Calculated properties

rev-vdW-DF2 gives rocksalt germanium(II) sulfide a cell volume per atom of 19.8 Å³ per atom. When GeS (Pnma) is measured, the volume is 20.54 Å³/atom (diffraction). r2SCAN meta-GGA gives stannite Cu2HgGeS4 [I-42m] (+2% isotropic strain within the (001) plane) a lattice strain perpendicular to the (001) planes of -2.689 %. GGA-PBEsol gives Nb2CN [Pmmm] (P4/mmm site ordering) a cell volume per atom of 10.7 Å³ per atom. GGA-PBE gives Zr2N2O [P21/m] (-1.5% biaxial strain in the (001) plane) (remark: without LO-TO splitting) a highest optical phonon frequency at Γ of 663 1/cm. r2SCAN meta-GGA predicts that Cd2SSe [P3m1] (+2.25% isotropic strain within the (0001) plane) has a calculated band gap of 1.26 eV. PBE+D3(BJ) predicts that NbSnS4 [P2/m] (on the lattice of VSnS4) has an avg. NN distance rNN of 2.473 Å and a ⟨dNN⟩ (Nb site, 6-fold coordination) of 2.462 Å. GGA-PBE predicts that InGaN2 [Cm] (-1.6% strain applied along the [100] axis) has an energy difference ΔE with respect to the unstrained lattice of 2.210 meV/atom and an applied uniaxial stress (σ > 0 for tension) of -3.105 GPa. PBE+D3(BJ) predicts that calcite lutetium orthoborate (+1% isotropic strain within the (0001) plane) has a directional harmonic mean hole mass ⟨1/mh*⟩⁻¹ of 1.339 m₀, an energy difference ΔE with respect to the unstrained lattice of 1.993 meV/atom and an average of the two in-plane principal stresses (tension taken as positive) of 2.770 GPa. PET-OMat-S (machine-learned potential) predicts that Ti2AlC MAX phase [P6_3/mmc] (under 6 GPa pressure) has a cell volume per atom of 13.4 Å³ per atom. GGA-PBE predicts that Pt2GeSi [P4/mmm] (under 8 GPa pressure) has a cell volume per atom of 15.0 Å³ per atom. GGA-PBE predicts that Mg2Cd2SSeTe2 [Pmm2] (+1% isotropic strain within the (001) plane) has a cell volume per atom of 30.6 Å³ per atom. PET-MAD-S 1.6 (machine-learned potential) predicts that ZnGeN2 (zinc germanium dinitride) [R3m] (+0.8% isotropic strain within the (0001) plane) has a softest optical mode frequency at q = 0 (negative if unstable) of 133.0 1/cm. GGA-PBE gives RuPt2 [P-3m1] a density of states within about 0.2 eV of the Fermi energy of 1.343 states/eV per atom and a Fermi-surface average of vF of 4.020 10⁵ m/s. DFT-LDA predicts that Sn4S3Se5 [Cm] (Cm site ordering, fraction of unlike pairs = 33%) (remark: doubtful: it includes the strain energy of another functional's geometry) has an enthalpy of formation of -0.41 eV atom⁻¹. GGA-PBEsol predicts that wurtzite boron monophosphide has an a-axis lattice constant of 3.180 Å, a c of 5.275 Å, a density ρ of 3.004 g/cc, an avg. NN distance rNN of 1.952 Å and a closest interatomic contact involving boron of 1.952 Å. In the lab, BP (cubic, F-43m) shows a density of 2.9 g/cm³ (298 K). MACE-MPA-0 (machine-learned potential) predicts that HfMoN2 [P-6] has a G_Hill of 53.83 GPa, a modulus of elasticity (Hill average) of 148.3 GPa, an elastic stiffness constant C11 of 265.7 GPa, an elastic stiffness constant C12 of 176.6 GPa, an elastic stiffness constant C13 of 152.6 GPa and an elastic stiffness constant C33 of 323.1 GPa. GGA-PBEsol gives rocksalt titanium(III) nitride (remark: without LO-TO splitting) a highest optical phonon frequency at Γ of 536 1/cm. GGA-PBE predicts that HfSnSi2O8 [I-4m2] (-3.6% biaxial strain parallel to (001), zero out-of-plane strain) has a calculated smallest direct gap of 3.434 eV. r2SCAN meta-GGA gives L12 LaPb3 [Pm-3m] a density of states within about 0.2 eV of the Fermi energy of 0.643 states/eV per atom. GGA-PBEsol gives SnZn3O4 [P3m1] (under 4 GPa pressure) a cell volume per atom of 12.8 Å³ per atom. GGA-PBE gives Sr2GaTaO6 (strontium gallium tantalate) [I4/m] (-1% isotropic strain within the (001) plane) an ε(0) of 28.7. In experiments on unstrained Sr2GaTaO6 (phase not stated), the static permittivity is 27 (ceramic, microwave frequency). DFT-LDA predicts that Zr2TiSnTe8 [P2/m] (+1% strain applied along the [100] axis) has a density of states within about 0.4 eV of the Fermi energy of 0.446 states/eV per atom, an energy difference ΔE with respect to the unstrained lattice of 0.200 meV/atom and an applied uniaxial stress (σ > 0 for tension) of 0.361 GPa. PET-MAD-S 1.6 (machine-learned potential) gives In2GaSe3 [Immm] a softest optical mode frequency at q = 0 (negative if unstable) of -28.69 1/cm. GGA-PBE predicts that SrBaMn2O5 [Pmmm] has a density of states within about 0.2 eV of the Fermi energy of 0.137 states/eV per atom, a spin polarisation in the vicinity of the Fermi level of 35.01 % and a largest atomic spin magnetic moment of 3.393 μ_B. GGA-PBE predicts that Li3Al2As2 [C2/m] has an enthalpy of formation of -0.27 eV atom⁻¹. GGA-PBEsol predicts that a two-dimensional structure of InGaSe2 (in-plane strain: +1.2%, biaxial) has a calculated band gap of 1.40 eV. r²SCAN+rVV10 predicts that TaNb2P3 [Cc] (remark: doubtful: it includes the strain energy of another functional's geometry) has an enthalpy of formation of -1.09 eV atom⁻¹. GGA-PBEsol gives PbSi4Ge5 [I-4m2] a density ρ of 4.940 g/cc, an avg. NN distance rNN of 2.438 Å, an a-axis lattice constant of 4.006 Å, a c of 28.60 Å and a ⟨dNN⟩ (Pb site, 4-fold coordination) of 2.648 Å. GFN1-xTB (tight binding) predicts that Ge2Si [I-4m2] (+2% biaxial strain parallel to (001), zero out-of-plane strain) (remark: without LO-TO splitting) has a highest optical phonon frequency at Γ of 299 1/cm. PBE+D3(BJ) predicts that HfI4 [P2/c] has a calculated band gap of 2.01 eV. optB88-vdW gives tetragonal barium metatitanate (under 8 GPa pressure) a calculated band gap of 1.79 eV. As measured, BaTiO3 (tetragonal, P4mm) at ambient pressure has a band gap of 3.2 eV. GGA-PBE predicts that ZrTiGe2 [Pmma] (under +3% shear between [010] and [001]) has a density of states within about 0.2 eV of the Fermi energy of 0.488 states/eV per atom, an energy difference ΔE with respect to the unstrained lattice of 1.413 meV/atom and a shear stress component of 0.791 GPa.